First-principles data

RhPt2Ga2 (P-3m1) by hybrid DFT (HSE06) (remark: without LO-TO splitting) => top optical phonon 230 cm-1
HfSn2S5Se (P3m1, #156) by r²SCAN+D3(BJ) (remark: without LO-TO splitting) => top optical phonon 361 cm-1
TaS2 (R-3m, #166), [11-20]–[1-100] shear strain: +6.75% by rVV10 (remark: without LO-TO splitting) => top optical phonon 359 cm-1; vs expt.: unstrained TaS2 (2H, P63/mmc): highest zone-centre phonon = 400 cm⁻¹ (Raman spectroscopy)
LaFClI (R3m, #160), +1.5% (0001) biaxial strain by r²SCAN+D3(BJ) (remark: without LO-TO splitting) => top optical phonon 280 cm-1
CaNiC2 (Amm2, #38) by PET-OMAD-S (machine-learned potential) (remark: without LO-TO splitting) => top optical phonon 1484 cm-1
Fe2CoPtNi2 (P4mm, #99), -0.8% (110) biaxial strain by DFT (r2SCAN) (remark: without LO-TO splitting) => top optical phonon 288 cm-1
La6AsP3Se2 (C2) by PET-OMat-S (machine-learned potential) (remark: without LO-TO splitting) => top optical phonon 247 cm-1
InAl3N4 (R3m) by DFT (r2SCAN) (remark: without LO-TO splitting) => top optical phonon 845 cm-1
WFe3Si2 (P4/mmm, #123), +1.5% strain along [100], no Poisson relaxation by SevenNet-0 (machine-learned potential) (remark: without LO-TO splitting) => top optical phonon 353 cm-1
Ta3W2 (I4/mmm) by DFT (PBEsol) (remark: without LO-TO splitting) => top optical phonon 183 cm-1
MgAgAlTe3 (Cm, #8) by DFT (PBEsol) (remark: without LO-TO splitting) => top optical phonon 326 cm-1
Ga4CO4 (I-4) by DFT (r2SCAN) (remark: without LO-TO splitting) => top optical phonon 777 cm-1
gamma-TiAl (P4/mmm, #123), -2% uniaxial strain parallel to [001] by BEEF-vdW (remark: without LO-TO splitting) => top optical phonon 321 cm-1
LiScTe2 (P3m1, #156) by PET-OMat-S (machine-learned potential) (remark: without LO-TO splitting) => top optical phonon 320 cm-1
AgCuAl2O4 (P-6m2), -3.6% biaxial strain in the (0001) plane by DFT (r2SCAN) (remark: without LO-TO splitting) => top optical phonon 882 cm-1
Pd4Si3Ge (Pm) by DFT (PBEsol) (remark: without LO-TO splitting) => top optical phonon 370 cm-1
MgCdZnS3 (P1, #1) by DFT (r2SCAN) (remark: without LO-TO splitting) => top optical phonon 354 cm-1
Sc5GaN6 (Pmmm, #47) by DFT (PBEsol) (remark: without LO-TO splitting) => top optical phonon 661 cm-1
ZnSbAs2 (Cm, #8) by PET-OMAD-S (machine-learned potential) (remark: without LO-TO splitting) => top optical phonon 209 cm-1
Sr2Sc3InO8 (Cm, #8) by B3LYP (remark: without LO-TO splitting) => top optical phonon 649 cm-1
LuYO4 (Cm) by DFT (r2SCAN) (remark: without LO-TO splitting) => top optical phonon 909 cm-1
KTlAgTaSe4 (I222, #23) by DFT (PBEsol) (remark: without LO-TO splitting) => top optical phonon 265 cm-1
SrAsPN4 (Cc, #9), in the unit cell of CaAsPN4 by DFT (PBEsol) (remark: without LO-TO splitting) => top optical phonon 1056 cm-1
Ga4TeS3 (P3m1), -0.75% biaxial strain in the (0001) plane by rVV10 (remark: without LO-TO splitting) => top optical phonon 321 cm-1
Ca2InCuP2 (P-6m2, #187), in the unit cell of Ca2AuCuP2 by PET-MAD-S 1.6 (machine-learned potential) (remark: without LO-TO splitting) => top optical phonon 377 cm-1
Ba2SrH3O3Br3 (R3, #146), +2% strain along [11-20], no Poisson relaxation by DFT (r2SCAN) (remark: without LO-TO splitting) => top optical phonon 3734 cm-1
In3GaAl2N6 (P3m1, #156), +1.2% (0001) biaxial strain by hybrid DFT (HSE06) (remark: without LO-TO splitting) => top optical phonon 804 cm-1
PbGeS2Se2 (C2/m, #12) by vdW-DF2 (remark: without LO-TO splitting) => top optical phonon 184 cm-1
MgGeO3 ilmenite, +3% biaxial strain in (10-10), no Poisson relaxation by DFT (r2SCAN) (remark: without LO-TO splitting) => top optical phonon 674 cm-1; vs expt.: unstrained MgGeO3 (R-3): highest zone-centre phonon = 722 cm⁻¹ (powder, Raman and infrared spectroscopy)
ordered Mg0.25Cd0.5Zn0.25Se (R3m, #160), in the unit cell of MgCd2ZnS4 by hybrid DFT (HSE06) (remark: without LO-TO splitting) => top optical phonon 364 cm-1
Y2Sc3In2N7 (R3m, #160) by DFT (r2SCAN) (remark: without LO-TO splitting) => top optical phonon 622 cm-1
ordered Sn0.6Si0.3Ge0.1 (R3m, #160), -0.5% uniaxial strain parallel to [11-20] by DFT (PBEsol) (remark: without LO-TO splitting) => top optical phonon 355 cm-1